Calculated properties

1. FeB (space group Pnma): PBEsol a 5.312 angstrom, length of lattice vector b 2.937 angstrom, c-axis lattice parameter 3.953 angstrom, crystal density 7.178 g/cc, average nearest-neighbor distance 1.953 angstrom; vs expt.: a = 5.51, b = 2.95, c = 4.06 Å (powder, room-temperature XRD, on the paper's own axes), density = 6.706 g/cm³ (X-ray)
2. T′-CuPr₂O₄ (space group I4/mmm): PBE a 3.970 angstrom, c-axis lattice parameter 11.92 angstrom, crystal density 7.234 g/cc, average nearest-neighbor distance 2.189 angstrom, shortest Pr–neighbor distance in the first coordination shell 2.342 angstrom, largest Pr–ligand distance in the first coordination shell 2.638 angstrom; vs expt.: a = 3.962, c = 12.214 Å (diffraction)
3. MoCr3O8 (space group Cmmm), at 6 GPa: PBE a 6.326 angstrom, length of lattice vector b 6.423 angstrom, c-axis lattice parameter 5.890 angstrom, crystal density 5.273 g/cc, average nearest-neighbor distance 1.918 angstrom, shortest O–neighbor distance in the first coordination shell 1.903 angstrom
4. ordered In₀.₇₅Ga₀.₂₅N (space group P3m1), -2% biaxial strain in the (0001) plane: PBE a 3.423 angstrom, c-axis lattice parameter 11.52 angstrom, crystal density 6.681 g/cc, average nearest-neighbor distance 2.081 angstrom, shortest N–neighbor distance in the first coordination shell 1.946 angstrom, largest N–ligand distance in the first coordination shell 2.197 angstrom
5. epsilon-FeSi (space group P2₁3): PBE a 4.464 angstrom, crystal density 6.267 g/cc, average nearest-neighbor distance 2.286 angstrom, shortest Si–neighbor distance in the first coordination shell 2.286 angstrom, largest Si–ligand distance in the first coordination shell 2.768 angstrom; vs expt.: a = 4.488 Å (cubic), density = 6.1 g/cm³ (cubic, 298 K)
6. AlY₂Sc₂N₅ (space group R3m), at 5 GPa: PBEsol a 3.205 angstrom, c-axis lattice parameter 38.98 angstrom, crystal density 5.240 g/cc, average nearest-neighbor distance 2.234 angstrom, shortest Sc–neighbor distance in the first coordination shell 2.233 angstrom, largest Sc–ligand distance in the first coordination shell 2.250 angstrom
7. L12 Ni₃Ge (space group Pm-3m): PBEsol a 3.526 angstrom, crystal density 9.422 g/cc, average nearest-neighbor distance 2.493 angstrom; vs expt.: a = 3.556 Å (Cu3Au type)
8. BiInCs₂BrCl₅ (space group I4mm): PBE a 8.126 angstrom, c-axis lattice parameter 11.84 angstrom, crystal density 3.596 g/cc, average nearest-neighbor distance 2.986 angstrom
9. AuTe2I (space group Pmma), -1.6% uniaxial strain along [010]: r2SCAN a 13.06 angstrom, length of lattice vector b 4.026 angstrom, c-axis lattice parameter 4.829 angstrom, crystal density 7.572 g/cc, average nearest-neighbor distance 2.885 angstrom, shortest Au–neighbor distance in the first coordination shell 2.702 angstrom; vs expt.: AuTe2I (Pmma): a = 12.579, b = 4.056, c = 4.741 Å (diffraction, on the paper's own axes)
10. TlAuSe₂ (space group I-4m2): r2SCAN a 3.777 angstrom, c-axis lattice parameter 14.52 angstrom, crystal density 8.965 g/cc, average nearest-neighbor distance 2.718 angstrom, shortest Se–neighbor distance in the first coordination shell 2.519 angstrom, largest Se–ligand distance in the first coordination shell 2.519 angstrom
11. Bi₃Ba₄ (space group I-43d): r2SCAN a 10.67 angstrom, crystal density 6.434 g/cc, average nearest-neighbor distance 3.572 angstrom, shortest Ba–neighbor distance in the first coordination shell 3.572 angstrom, largest Ba–ligand distance in the first coordination shell 4.090 angstrom; vs expt.: a = 10.55 Å (diffraction)
12. Hf2P (space group P-62m): r2SCAN a 7.056 angstrom, c-axis lattice parameter 3.695 angstrom, crystal density 12.13 g/cc, average nearest-neighbor distance 2.680 angstrom, shortest P–neighbor distance in the first coordination shell 2.573 angstrom, largest P–ligand distance in the first coordination shell 2.886 angstrom